First-principles data

Formula; Space group; Case; measured; Theory; Remark; Result
BaCaPt; Pnma; compare: mixture; -; LDA against the same mixture; -; energy in LDA above the mixture of its competing phases 0.0 meV per atom
AgIr2S4; P2/m; -; -; DFT-r2SCAN; -; net moment 0.00 μB per atom
Sr6HgRe12O48; P422; gap: HSE06, wavelength: 420, thickness: 500; -; r2SCAN with independent particles and HSE06's gap, where absorption reaches 1 per μm; by direct transitions alone, 0.28 eV above the indirect gap; photon energy at which absorption reaches 1 per μm 3.81 eV
ZrP; R3m; -; -; DFT-r2SCAN; -; "energy above competing phases 47 meV/atom; states at Fermi level 0.22 per eV per atom"
Th2CN; P4/mmm; -; -; DFT-r2SCAN; -; computed band gap 0.00 eV
LiLu2In; Fm-3m; -; -; anisotropic Eliashberg theory in PBEsol; -; superconducting temperature by anisotropic Eliashberg theory 0.0 K
Pb3Zn17S17; P3m1; -; -; DFT-r2SCAN; -; volume 20.8 Å³ per atom
K2Si4O9; P63/m; temperature: 300, bands: hse06, carriers: holes, doping: 19; -; AMSET (r2SCAN's bands fitted to HSE06's, with spin-orbit coupling); -; "Seebeck coefficient with 10¹⁹ holes per cm³ at 300 K by AMSET 454 μV/K; peak power factor with holes at 300 K by AMSET 17.6 μW/(cm K²); peak figure of merit with holes at 300 K for an assumed lattice 0.35"
ThRu; Cmcm; -; -; r2SCAN, for the best-conducting or the mean polarisation; -; energy of the lowest plasmon for the best-conducting or the mean polarisation 13.12 eV
RaGa2S4; Cccm; -; -; DFT-r2SCAN; -; net moment 0.00 μB per atom
Mg4CuTl5; P4/m; -; -; DFT-PBEsol; -; volume 23.2 Å³ per atom
Li6Co7Al16; Fm-3m; -; -; DFT-r2SCAN; -; energy of formation -0.34 eV per atom
YB2C2; Pbam; temperature: 1600; -; PET-MAD; -; "mean linear thermal expansion from 300 K to 1600 K in dynamics under a universal potential 6.1 10⁻⁶/K; largest less least expansion among the cell's axes, from 300 K to 1600 K, in dynamics under a universal potential 3.9 10⁻⁶/K"
TlAu2InS4; P2/m; temperature: 300; -; Boltzmann equation in PET-MAD, on a structure that the potential relaxed and DFT didn't; -; "share of the lattice thermal conductivity that is tunnelling between modes at 300 K by the Boltzmann equation in a learned potential 3 %; share of the heat-carrying phonons' scattering that is by four-phonon collisions at 300 K by the Boltzmann equation in a learned potential 9 %; free path beyond which half of the heat is carried at 300 K by the Boltzmann equation in a learned potential 42.3 nm"
GaAlO3; R3m; temperature: 300, carriers: electrons, doping: 19; GaAlO3 (alloy, R-3c): band gap = 6.45 eV (film, XPS energy-loss onset); r2SCAN's bands with HSE06's correction to the gap (with spin-orbit coupling); -; computed band gap with spin-orbit coupling 4.91 eV
Zr4PtCd; P4/mmm; -; -; DFT-r2SCAN; -; net moment 0.00 μB per atom
LaBN2; R-3m; -; -; DFT-r2SCAN; without LO-TO splitting; top optical phonon 1702 cm⁻¹
CsSnP; P63mc; -; -; rev-vdW-DF2; -; energy of formation -0.40 eV per atom
Ti3Se2S4; C2/m; -; -; DFT-r2SCAN; -; "density 3.71 g/cm³; energy above competing phases 4 meV/atom; cohesive energy 4.87 eV/atom"
Hf3Ti3CoIn2; P-62m; -; -; DFT-r2SCAN; -; volume 19.2 Å³ per atom
HB4O5F3; P21; -; -; DFT-r2SCAN; -; energy of formation -2.52 eV per atom
ScCdAsSe; P3m1; -; -; HSE06+D3; -; "computed least direct gap 1.75 eV; density 5.57 g/cm³"
Na3Ag3P2; R-3m; -; -; r2SCAN+rVV10; -; mean electron mass 0.20 electron masses
ThMn2Ga3; P6/mmm; -; -; DFT-r2SCAN; -; volume 17.7 Å³ per atom
LiWO3(OH); P-1; -; -; DFT-r2SCAN; -; "density 5.24 g/cm³; energy above competing phases 18 meV/atom; cohesive energy 5.40 eV/atom"
InPb3; Pm-3m; -; -; DFT-r2SCAN; -; net moment 0.00 μB per atom
KRhO2; R-3m; -; -; DFT-r2SCAN; -; computed band gap 1.78 eV
cadmium tin diphosphide chalcopyrite; -; -; formation enthalpy = -89.8 kJ/mol; HSE06+D3; -; energy of formation -0.13 eV per atom
LaNi2Rh2Si; Cmmm; -; -; DFT-PBEsol; -; resistivity at 300 K 19.1 μΩ cm
V2Pd; Fmmm; wavelength: 633, thickness: 10; -; DFT-PBEsol; -; "least plasma energy over polarisations 4.45 eV; reflectance at 633 nm 63 %; plasmonic quality −ε1/ε2 at 633 nm 0.12; lightness L* 83; redness a* 2; yellowness b* -1"
PbY4Ge3O14; R-3m; -; -; DD-r2SCANH with spin-orbit coupling; -; excess of the least direct gap over the band gap by DD-r2SCANH 0.01 eV
Pb2ZrTiO6; I4mm; -; -; DFT-r2SCAN; -; "density-of-states mass of the electrons 2.25 mₑ; electron mass in the lightest direction 0.68 mₑ; electron mass in the heaviest direction 35.42 mₑ; electrons' distance to the next band at their edge 0.81 eV; density-of-states mass of the holes 1.00 mₑ; hole mass in the lightest direction 0.47 mₑ"